Simulation summary

When a 2D sheet of monoclinic BiSb₃Se₂Te₄ [Pm] (2-layer-thick film) is calculated with HSE06@PBE, the computed E_gap is 0.68 eV.
We ran DFT (LDA) on cubic Ga₄N₃P [P-43m] and found that its mixing enthalpy with respect to F-43m GaP and F-43m GaN is 217.0 meV/atom.
We ran HSE06@PBE on hexagonal TeZn [P6₄22] and found that its computed E_gap is 1.28 eV. Experimentally, TeZn (F-43m) has a band gap of 2.26 eV (298 K).
We ran PBEsol+D3 on the (001) face of monoclinic ordered Ge₀.₅Si₀.₅O₂ [P2₁/c] (t_film = 7.0 Å) (remark: doubtful: it includes the strain energy of another functional's geometry) and found that its γ_surf is 2.21 J/m^2.
When lead incorporated on the lithium sublattice in rhombohedral ClLi [R-3m] (doped at 1 in 16, biaxially strained by +1% in the (111) plane) is calculated with optB86b-vdW (remark: doubtful: it includes the strain energy of another functional's geometry), the energy of substitution is 5.29 eV.
When the (100) face of double perovskite CoO₆ReSr₂ (t_film = 11.2 Å) is calculated with DFT-PBE (remark: not the ground state; doubtful), the EA is 4.02 eV.
We ran DFT-PBE on rhombohedral ordered Sc₀.₅In₀.₅N [R-3m] and found that its orientationally averaged effective hole mass (harmonic average) is 0.422 mₑ, its Hill shear modulus is 100.2 GPa, its Hill-averaged Young's modulus is 253.5 GPa, its C11 is 357.0 GPa and its C12 is 103.7 GPa.
When monoclinic ordered Sn₀.₁₂₅Si₀.₈₇₅ [C2/m] is calculated with DFT-r2SCAN, the mean bond length at the Sn site for 4-fold coordination is 2.537 Å.
When a sheet of TiS3 [P21/m] (2 layers) is calculated with MACE-MPA-0+D3(BJ) (machine-learned potential) (remark: doubtful), the cleavage energy is 0.60 J/m^2.
We ran DFT-r2SCAN on the (10-10) face of trigonal CHf₂N₂Zr [P-3m1] (t_film = 5.6 Å) and found that its electron work function is 3.88 eV.
When tetragonal As₂BaCo₂ [I4/mmm] is calculated with DFT-PBEsol, the lattice constant a is 3.878 Å, the c-axis lattice parameter is 12.61 Å, the crystal density is 7.092 g/cc, the average nearest-neighbour interatomic distance is 2.512 Å and the smallest interatomic separation is 2.305 Å. Measurements on As2BaCo2 (I4/mmm) find a = 3.954, c = 12.641 Å (ThCr2Si2-type body-centered tetragonal, 300 K, powder XRD).
We ran DFT-PBEsol on the (100) surface of CdMnS2 [Pmn21] (4.1 Å film) and found that its maximum atom-resolved spin moment is 4.223 Bohr magnetons.